First-principles data

indium orthoarsenate (InAsO₄) (space group Pnma), T = 300 K / r²SCAN / κL 4.9 W/mK / isotopically pure κph 4.9 W/mK / lattice thermal conductivity κL for 100 nm grains 3.2 W/mK / phonon thermal diffusivity Dph 2.2 mm²/s / CV per unit volume 2.26 MJ/(m³ K) / heat-capacity-weighted mean anharmonic linewidth relative to frequency (%) 2.3
BaAg2Sn2 (space group I4/mmm) / r²SCAN / ∂Pa/∂T at constant strain at 300 K 2.9 MPa/K / thermal pressure coefficient along the b axis at 300 K 2.9 MPa/K / thermal pressure coefficient along the c axis at 300 K 2.3 MPa/K
BiScS3 (space group R3c) / r²SCAN+SOC (remark: The undoped crystal's own electrons and holes change the coefficient by 10 μV/K or more up to 10¹⁸ per cm³ at 900 K, and the second set's often at heavier doping and lower temperature too. Those values hang on the gap, and on giving electrons and holes the same relaxation time. r2SCAN usually makes a gap too narrow. HSE06 gives these bands a gap of 1.61 eV) / conductivity-to-relaxation-time ratio (undoped, a direction, 600 K) 6.1e-05 ×10¹⁸ per Ω m s / conductivity-to-relaxation-time ratio (undoped, a direction, 900 K) 0.0054 ×10¹⁸ per Ω m s / σcc/τ at zero doping and T = 600 K 8.8e-05 ×10¹⁸ per Ω m s / σcc/τ at zero doping and T = 900 K 0.0070 ×10¹⁸ per Ω m s
AlAsCdSe (space group R3m) / r²SCAN and r²SCAN+rVV10 (remark: signs depend on the cell's orientation) / ionic Pockels coefficient r33 0.26 pm/V / ionic Pockels coefficient r22 -0.05 pm/V / ionic Pockels coefficient r51 0.25 pm/V / ionic Pockels coefficient r13 -0.18 pm/V
B₆O₁₈ScSr₆Y (space group R-3), T = 300 K / r²SCAN / phonon thermal conductivity along the a axis 1.6 W/mK / phonon thermal conductivity along b 1.6 W/mK / lattice thermal conductivity κl in the c direction 1.8 W/mK
Cu₂GeSe₄Sr (space group Ama2) / r²SCAN / single-crystal elastic constant C44 19.9 GPa / single-crystal elastic constant C55 26.5 GPa / single-crystal elastic constant C66 22.1 GPa
rock-salt silver monobromide, holes / HSE06+SOC / Seebeck coefficient at 300 K and a carrier concentration of 1e+18 cm⁻³ 587 uV/K / Seebeck coefficient at 300 K and a carrier concentration of 1e+19 cm⁻³ 391 uV/K / Seebeck coefficient at 300 K and a carrier concentration of 1e+20 cm⁻³ 218 uV/K / Seebeck coefficient at 300 K and a carrier concentration of 1e+21 cm⁻³ 121 uV/K
Cu2HgGeTe2Se2 (space group C2) / HSE06+SOC / intrinsic carrier concentration at 300 K 2.1e+15 cm^-3 / intrinsic carrier concentration at 600 K 2.6e+17 cm^-3 / intrinsic carrier concentration at 900 K 2.2e+18 cm^-3
Mn₃O₈Zn₂ (space group P6₃mc), T = 300 K / r²SCAN+U / phonon thermal conductivity along the a axis 16 W/mK / phonon thermal conductivity along b 16 W/mK / lattice thermal conductivity κl in the c direction 8.8 W/mK
CrCu₂InO₄ (space group P-3m1), T = 300 K / r²SCAN+U / heat-carrier mean free path (median) 200 nm / thermal-conductivity-weighted median phonon group velocity 3.3 km/s / median lifetime of the phonons responsible for heat conduction 57 ps
LaO₈P₂V (space group C2), T = 600 K / r²SCAN+U / κL 1.8 W/mK / isotopically pure κph 1.8 W/mK / lattice thermal conductivity κL for 100 nm grains 1.7 W/mK / phonon thermal diffusivity Dph 0.64 mm²/s / CV per unit volume 2.85 MJ/(m³ K) / heat-capacity-weighted mean anharmonic linewidth relative to frequency (%) 5.6
scandium sesquiselenide (Sc₂Se₃) (space group Fddd) / r²SCAN / specific heat (300 K) 0.365 J/g·K
CaF₈Sr₃ (space group I4/mmm), holes / HSE06+SOC / Seebeck coefficient at 600 K and a carrier concentration of 1e+18 cm⁻³ 910 uV/K / Seebeck coefficient at 600 K and a carrier concentration of 1e+19 cm⁻³ 712 uV/K / Seebeck coefficient at 600 K and a carrier concentration of 1e+20 cm⁻³ 514 uV/K / Seebeck coefficient at 600 K and a carrier concentration of 1e+21 cm⁻³ 318 uV/K
As₂BaCr₂ (space group I4/mmm) / r²SCAN / high-frequency edge of the phonon DOS 258 cm⁻¹ / average phonon frequency ⟨ω⟩ 150 cm⁻¹ / Debye temperature θD from the average phonon frequency 288 K / widest gap in the phonon density of states 7 cm⁻¹ / ZPE 27.9 meV per atom / cv at 298 K 0.303 J/g·K [experimental value: Debye temperature 268 K (ThCr2Si2 type tetragonal, calorimetric, specific heat)]
dolomite calcium magnesium dicarbonate / r²SCAN / highest polar longitudinal optical phonon frequency 1585 cm⁻¹
cadmium metagermanate ilmenite, holes / HSE06+SOC / Seebeck coefficient at 600 K and a carrier concentration of 1e+18 cm⁻³ 880 uV/K / Seebeck coefficient at 600 K and a carrier concentration of 1e+19 cm⁻³ 681 uV/K / Seebeck coefficient at 600 K and a carrier concentration of 1e+20 cm⁻³ 483 uV/K / Seebeck coefficient at 600 K and a carrier concentration of 1e+21 cm⁻³ 286 uV/K
distrontium rhodate (Sr₂RhO₄) (space group I4₁/acd), T = 300 K / r²SCAN / lattice thermal conductivity along the a axis within a single 100 nm grain 2.7 W/mK / b-axis κph within one 100 nm crystallite 2.7 W/mK / lattice thermal conductivity κL of an individual 100 nm crystallite along the c axis 2.0 W/mK
O₇SbY₃ (space group Cmcm), O 1s core level, reference: IrO2, in space group 136 / r²SCAN / binding energy EB (E_VBM = 0) 528.25 eV / BE shift -1.75 eV / initial-state term of the binding energy shift ΔEB -3.46 eV / relaxation contribution to the binding energy shift 1.71 eV
Cu₃LaS₃ (space group P-31m) / r²SCAN / high-frequency dielectric constant ε∞ 8.85 / ε_ion 6.19 / refractive index 2.98 / Δn 0.188 / optical reflectivity at photon energies below Eg 0.247 / electronic polarizability 22.7 Å³ per formula unit
Ba₂CF₂O₃ (space group Pbcn) / r²SCAN / cv at 298 K 0.409 J/g·K
B₂Ir₂La₃N₃ (space group I4/mmm) / PBEsol+SOC / SC transition temperature (mu star = 0.10) 0.53 K / SC transition temperature (mu star = 0.16) 0.00 K
GeO (space group Pca21) / r²SCAN / 1D RMS atomic displacement (O, 0 K) 5.9 pm / 1D RMS atomic displacement (O, 300 K) 10.8 pm / 1D RMS atomic displacement (Ge, 0 K) 4.3 pm / 1D RMS atomic displacement (Ge, 300 K) 10.2 pm
CuDyGe (space group P6₃mc) / r²SCAN / a-axis plasma energy 2.5 eV / ωp (E ∥ c) 1.4 eV
CaGeO₈P₂ (space group C2/c), T = 600 K / r²SCAN / phonon thermal conductivity along the a axis 1.8 W/mK / phonon thermal conductivity along b 3.2 W/mK / lattice thermal conductivity κl in the c direction 2.3 W/mK